First-principles data

- ordered Sc$_{0.6}$In$_{0.4}$N (Immm, no. 71), +1.5% (100) biaxial strain: r2SCAN atomic volume 12.2 Å³/atom
- titanium manganese oxide TiMnO$_3$ (R3c, no. 161): HSE06 (remark: not the ground state) theoretical bandgap 2.77 eV
- ZrGeSi2O8 (Pm): PBEsol atomic volume 9.4 Å³/atom
- NiCu$_6$Zn intermetallic (P4/mmm, no. 123): SevenNet-0 (machine-learned potential) atomic volume 11.9 Å³/atom
- Co$_2$TiCu$_2$ intermetallic (R$\bar{3}$m, no. 166): EAM (force field) atomic volume 12.9 Å³/atom
- strontium calcium cobalt carbide SrCaCo$_4$C$_4$ (I422, no. 97): PBEsol+DMFT max. long-lived d moment (PM state) 0.135 μB, maximum instantaneous local moment of a d shell 1.410 μB, quasiparticle mass enhancement 1.214
- C18H12N6NiS4 (P-1), at 2 GPa: rVV10 lowest zone-centre optic mode frequency (negative when imaginary) 50.49 cm-1
- magnesium tin zinc oxide Mg$_3$Sn$_2$ZnO$_6$ (P4mm, no. 99), under 1.5 GPa: r2SCAN electron band mass 0.34 m_0
- VIrRhCo intermetallic (Pmmm, no. 47): HSE06 average DOS within approximately ±0.2 eV of the Fermi level 0.341 states/eV per atom, mean magnitude of the group velocity on the Fermi surface 5.676 10⁵ m/s, G$_{VRH}$ 195.6 GPa, Hill-averaged Young's modulus 484.8 GPa, Hill-averaged Poisson ratio 0.239, polycrystalline longitudinal elastic wave velocity v$_l$ 6.506 km/s
- Ni$_3$AgCu$_2$ intermetallic (P3m1, no. 156): PBEsol average DOS within approximately ±0.2 eV of the Fermi level 1.041 states/eV per atom, spin polarization near E$_F$ -55.71 %, largest single-site spin moment (m$_{max}$) 0.515 μB
- titanium vanadium selenide Ti$_2$VSe$_6$ (C2/m, no. 12): optB88-vdW magnetic moment per atom 0.12 μB per atom
- tungsten chromium platinum carbide WCr$_2$PtC (P4/mmm, no. 123): TM atomic volume 12.3 Å³/atom
- iron silicide Fe$_5$Si (P$\bar{3}$m1, no. 164), (0001) plane strained biaxially by +1%, remaining dimensions unchanged: r2SCAN+rVV10 (remark: doubtful) strain energy per atom 2.724 meV atom⁻¹, mean in-plane stress (negative in compression) 3.930 GPa
- platinum tin molybdenum sulfide PtSnMoS$_6$ (P3m1, no. 156): PBEsol+DMFT max. long-lived d moment (PM state) 0.340 μB, maximum instantaneous local moment of a d shell 1.885 μB, quasiparticle mass enhancement 1.313
- Y$_2$Al$_3$ intermetallic (Cmcm, no. 63): PET-OMat-S (machine-learned potential) lowest zone-centre optic mode frequency (negative when imaginary) 69.28 cm-1
- C4H8N2OS (P21/c): HSE06+D3(BJ) theoretical direct gap E$_g$,dir 4.200 eV
- tin hafnium oxide Sn$_2$HfO$_4$ (P4$_2$/mbc, no. 135): r2SCAN+D3(BJ)-ATM electron band mass 0.46 m_0
- Ga2B2As3Sb (P3m1), -2% biaxial strain in the (10-10) plane: PBEsol average DOS within approximately ±0.2 eV of the Fermi level 0.170 states/eV per atom, strain energy per atom 7.164 meV atom⁻¹, mean in-plane stress (negative in compression) -3.423 GPa
- CdSnSTe (Cm, no. 8): r2SCAN atomic volume 27.7 Å³/atom
- Bi2Se3 (P31c), +1% biaxial strain in the (10-10) plane: PBEsol atomic volume 29.0 Å³/atom; vs lab value: unstrained Bi2Se3 (R-3m): volume = 28.38 Å³/atom (diffraction)
- Gd$_2$CN$_2$O$_2$ (P$\bar{3}$m1, no. 164), in the Ho$_2$CN$_2$O$_2$ lattice: PBEsol largest single-site spin moment (m$_{max}$) 6.775 μB
- In$_2$B$_6$N$_5$P$_3$ (P3m1, no. 156): HSE06 average DOS within approximately ±0.4 eV of the Fermi level 0.035 states/eV per atom
- orthorhombic tridymite (SiO2) (C2221), +2.4% biaxial strain in the (010) plane: TM strain energy per atom 1.122 meV atom⁻¹, mean in-plane stress (negative in compression) 0.860 GPa
- Cs$_3$PoF (Pm$\bar{3}$m, no. 221): LDA atomic volume 35.8 Å³/atom